Simulation summary

compound  symmetry  case  functional  remark  computed Eg [eV]  lab value
Al2AsSbO8  Cmmm  -  MN12-SX  -  4.3  -
La2CuGeAl6  P4mm  -  LAK  -  0.0  -
AgCu  P-6m2  on the lattice of PdAg  HSE06  -  0.0  -
PdSnPt2Se8  P-1  -  optPBE-vdW  -  0.0  -
Tl3CuP2Te2  P-4m2  on the lattice of CuIn3P2Te2  HSE06  doubtful: the k-points may have missed a band edge, or a crossing of bands  0.2  -
stannite copper cadmium tin sulphide  -  at 1.5 GPa  revPBE0  -  2.0  Cu2CdSnS4 (I-42m) at ambient pressure: band gap 1.38 eV
SnZrHfS6  P312  on the lattice of HfZrSnSe6  r2SCAN+D3(BJ)  -  0.7  -
rock-salt germanium carbide  -  -  GFN1-xTB (tight binding)  -  0.0  -